compound & symmetry & system & theory & result & measured \\
\hline
PtCu3 & C2/m & - & GGA-PBEsol & formation energy -0.1 eV/atom & PtCu3 (Pm-3m): formation enthalpy -43.19 kJ/mol (powder, direct synthesis calorimetry) \\
TiSiO4 & I41/amd & - & r²SCAN & elastic constant C44 114.1 GPa; highest zone-centre vibration of the computed cell 1030 cm⁻¹; Poisson's ratio (Hill average) 0.303; longitudinal speed of sound in a polycrystal 9.957 km/s; transverse speed of sound in a polycrystal 5.291 km/s; elastic Debye temperature 825.1 K & - \\
AgAuIn4 & P4/mmm & - & GGA-PBEsol & volume 23 Å³/atom & - \\
niobium indium carbide MAX phase & P6$_{3}$/mmc & - & MS-PBEl & density of states within about 0.2 eV of the Fermi level 0.428 states/eV per atom & - \\
ZrSSe & R$\bar{3}$m & - & r2SCAN+D3(BJ) & lowest optical phonon at the zone centre (negative if imaginary) 21.49 cm⁻¹ & - \\
La$_{2}$Ti$_{2}$SiO$_{9}$ & C2/m & - & r2SCAN+D3(BJ)-ATM & volume 12 Å³/atom & volume 12.42 Å³/atom (diffraction) \\
Ta$_{4}$CO & C2/m & - & SevenNet-0 (machine-learned potential) & bulk modulus 250 GPa & - \\
W2IrPt & P4/mmm & - & HSE & density of states within about 0.2 eV of the Fermi level 0.457 states/eV per atom; mean Fermi velocity 6.046 10⁵ m/s & - \\
BeHg$_{3}$Te$_{3}$S & R3m & - & r²SCAN & hole mass (harmonic mean over directions) 0.167 m_e; highest zone-centre vibration of the computed cell 526.5 cm⁻¹; energy of mixing from BeHg3Te4 and BeHg3S4 in the P-43m structure 20.95 meV/atom & - \\
Ti$_{3}$RuAg$_{4}$ & P4/mmm & at the lattice parameters of Ti$_{3}$RuPd$_{4}$ & GGA-PBEsol & density of states within about 0.2 eV of the Fermi level 0.715 states/eV per atom; spin polarisation near the Fermi level -0.13 %; largest spin moment on one atom 0.427 μB & - \\
LuGeNO$_{2}$ & Imma & - & GGA-PBEsol & formation energy -1.8 eV/atom & - \\
Mn$_{2}$PtB$_{2}$ & Cmmm & - & HSE & volume 11 Å³/atom & - \\